Benchmark for HfSiO4 (I41/amd)

Density
- calculated, r²SCAN0: 7.04 g/cm³
- calculated, r²SCAN+rVV10: 6.99 g/cm³
- calculated, GGA-PBEsol: 6.956 g/cm³
- calculated, GGA-PBE: 6.766 g/cm³
- calculated, SCAN: 7.02 g/cm³
- calculated, LDA: 7.13 g/cm³
- calculated, r²SCANh: 6.99 g/cm³
- calculated, r²SCAN: 6.95 g/cm³
- calculated, PBE0: 6.94 g/cm³
- calculated, r²SCAN+U: 6.95 g/cm³
- calculated, HSE06: 6.94 g/cm³
- lab: 6.97 g/cm³ (zircon type (hafnon), synthetic)
- lab: 7 g/cm³ (tetragonal, 298 K)
- lab: 6.95 g/cm³ (zircon type (hafnon), synthetic)
- lab: 6.976 g/cm³ (hafnon, zircon type, from X-ray cell)

Young's modulus
- calculated, r²SCAN+rVV10: 299 GPa
- calculated, r²SCAN: 296 GPa
- calculated, PET-OMAD-S (machine-learned potential): 278 GPa
- calculated, GGA-PBE: 267 GPa
- calculated, GGA-PBEsol: 287.7 GPa
- calculated, SevenNet-0 (machine-learned potential): 256.6 GPa
- calculated, HSE06: 294 GPa
- calculated, MACE-MPA-0 (machine-learned potential): 272.2 GPa
- calculated, r²SCAN+U: 296 GPa
- lab: 297 GPa (powder, nanoindentation)

Highest zone-center phonon (calculated without LO-TO splitting)
- calculated, r²SCAN+rVV10: 1033 cm⁻¹
- calculated, r²SCAN+D3(BJ): 1034 cm⁻¹
- calculated, r²SCAN: 1026 cm⁻¹
- calculated, HSE06: 1030 cm⁻¹
- calculated, GGA-PBE: 978.9 cm⁻¹
- calculated, GGA-PBEsol: 1017 cm⁻¹
- calculated, PET-OMAD-S (machine-learned potential): 1001 cm⁻¹
- calculated, PET-MAD-S 1.6 (machine-learned potential): 999.8 cm⁻¹
- calculated, PBE0: 1030 cm⁻¹
- calculated, SevenNet-l3i5 (machine-learned potential): 965.7 cm⁻¹
- calculated, vdW-DF-cx: 1013 cm⁻¹
- calculated, r²SCANh: 1038 cm⁻¹
- calculated, PBEsol+SOC: 1007 cm⁻¹
- calculated, r²SCAN0: 1055 cm⁻¹
- lab: 1022 cm⁻¹ (powder, Raman spectroscopy)

Formation energy
- calculated, SCAN: -3.444 eV/atom
- calculated, r²SCAN: -3.457 eV/atom
- calculated, r²SCAN+rVV10: -3.51 eV/atom
- calculated, HSE06: -3.307 eV/atom
- calculated, GGA-PBE: -3.138 eV/atom
- calculated, LAK: -3.549 eV/atom
- calculated, r²SCANh: -3.485 eV/atom
- calculated, PBE0: -3.318 eV/atom
- calculated, r²SCAN0: -3.533 eV/atom
- calculated, MS1: -3.299 eV/atom
- calculated, GGA-PBEsol: -3.312 eV/atom
- calculated, LDA: -3.625 eV/atom
- calculated, PW91: -3.269 eV/atom
- calculated, MACE-MPA-0 (machine-learned potential): -3.371 eV/atom
- lab: -2050 kJ/mol, or -3.542 eV/atom (formation enthalpy, powder, 298 K, drop solution calorimetry)

Lattice constant c
- calculated, HSE06: 5.947 Å
- calculated, GGA-PBEsol: 5.961 Å
- calculated, GGA-PBE: 6.014 Å
- calculated, LDA: 5.922 Å
- calculated, r²SCAN: 5.966 Å
- lab: 5.963 Å (zircon-type tetragonal, earlier structure determination)
- lab: 5.967 Å
- lab: 5.972 Å (zircon-type tetragonal, ceramic, 300 K, X-ray diffraction)
- lab: 5.964 Å (zircon type (hafnon), synthetic)

Static dielectric constant
- calculated, r²SCANh: 11.3
- calculated, r²SCAN+D3(BJ): 11.48
- calculated, r²SCAN+rVV10: 11.5
- calculated, GGA-PBEsol: 11.84
- calculated, LDA: 11.36
- calculated, HSE06: 11.3
- calculated, r²SCAN: 11.6
- calculated, PBE0: 11.2
- calculated, r²SCAN0: 10.8
- calculated, GGA-PBE: 12.49
- lab: 9.71 (powder, LCR meter at 1 MHz)